Simulation summary

Compound; Space group; System; Functional; Remark; Result; measured
CrNb₂Ta₃C₆; P3m1; -1.5% [11̄00] uniaxial strain; DFT-r2SCAN; -; net moment 0.18 μB/atom; -
Zr2Co2Li; Immm; -3% uniaxial strain along [010]; DFT-PBEsol; -; volume 15.0 Å³/atom; -
SrVF6; R-3m; spins alternating (0001) planes; DFT-r2SCAN; -; net moment 0.00 μB/atom; -
ZnCdMg₂S₄; P3m1; (0001)-plane biaxial strain: +2.4%; DFT-HSE06; -; "calculated smallest direct gap 3.039 eV; hole mass (harmonic mean over directions) 0.759 m_e; energy relative to the unstrained cell 8.356 meV/atom; mean in-plane stress, positive in tension 2.539 GPa"; -
PbBi₂O₅; Cmc2₁; cell parameters taken from Bi₂GeO₅; DFT-PBEsol; -; calculated smallest direct gap 0.768 eV; -
InCd₂NaS₄; Cm; cell parameters taken from AgCd₂InS₄; HSE12; -; "calculated smallest direct gap 2.713 eV; median energy of the optical transitions 7.479 eV"; -
tetragonal TiSnO₃; -; -; WC; -; volume 12.9 Å³/atom; -
Ag₄Au₃Sr₂; Fmmm; -1.5% [001] uniaxial strain; DFT-r2SCAN; -; "density of states within about 0.2 eV of the Fermi level 0.332 states/eV per atom; energy relative to the unstrained cell 1.112 meV/atom; uniaxial stress, positive in tension -1.230 GPa"; -
In₄AuCo₇; P6̄m2; -; DFT-r2SCAN; -; "density 9.676 g/cm³; mean distance to the nearest neighbour 2.536 Å; lattice constant a 4.440 Å; lattice constant c 10.74 Å; mean distance from the Co site to its first shell of neighbours 2.820 Å"; -
Sn₃Si₂; R3̄m; (0001)-plane biaxial strain: +1%; vdW-DF-C09; -; volume 29.6 Å³/atom; -
Zr2SnS2Se4; P3m1; -; r2SCAN+rVV10; -; hole mass (harmonic mean over directions) 0.296 m_e; -
C₄H₁₀Br₂CuN₁₀; P1̄; at a pressure of 8 GPa; r2SCAN+rVV10; -; net moment 0.04 μB/atom; -
As₂O₃; R3m; uniaxial strain ∥ [11̄00]: -3%, transverse dimensions constant; rVV10; doubtful: it relaxed to a cell whose proportions differ from the given one's by over 8%; mean electron mass 0.44 m_e; -
FeRh₂Nb; P4/mmm; -; MS1; doubtful: it includes the strain energy of another functional's geometry; energy of formation -0.31 eV/atom; -
CoNi4Cu3; P3m1; on the lattice of CoAg4Cu3; PBEsol+DMFT; -; "largest lasting moment of a d shell in the paramagnet 1.337 μB; largest instantaneous moment of a d shell 1.786 μB; mass enhancement of the quasiparticles 2.947"; -
Cu₅Ag; P2/m; -; optB88-vdW+SOC; -; calculated band gap 0.00 eV; -
CdRh₃La₂; R3̄m; cell parameters taken from La₂Rh₃Zn; DFT-r2SCAN; -; calculated band gap 0.00 eV; -
PdAu2Sn4; R-3m; on the lattice of PdAu2In4; optB88-vdW; -; density of states within about 0.2 eV of the Fermi level 0.405 states/eV per atom; -
NbMo5Ir2; P-4m2; -; DFT-r2SCAN; -; calculated band gap 0.00 eV; -
NiPtSe2; Pnnm; -; MACE-MPA-0 (machine-learned potential); "doubtful: it relaxed to a cell whose proportions differ from the given one's by over 8%; without LO-TO splitting"; top optical phonon 210 cm-1; -
RhSnTe; P21/c; at 0.5 GPa; DFT-HSE06; -; volume 22.0 Å³/atom; -
SnGeSi₄N₈; Pm; -0.5% [100] uniaxial strain; HSE06@PBE; -; calculated band gap 4.29 eV; -
SbNi2GaO6; R3; -; CAM-B3LYP; -; volume 10.3 Å³/atom; -
cubic BiAgCs₂Br₆; -; (111)-plane biaxial strain: +1%; DFT-PBEsol; -; "lattice constant a 11.22 Å; density 4.998 g/cm³; mean distance to the nearest neighbour 3.005 Å; shortest distance from Br to its first shell of neighbours 2.763 Å; longest distance from Br to its first shell of neighbours 2.847 Å; strain normal to the (111) plane -1.187 %"; unstrained BiAgCs2Br6 (cubic double perovskite, Fm-3m): a = 11.278 Å (300 K, neutron powder diffraction)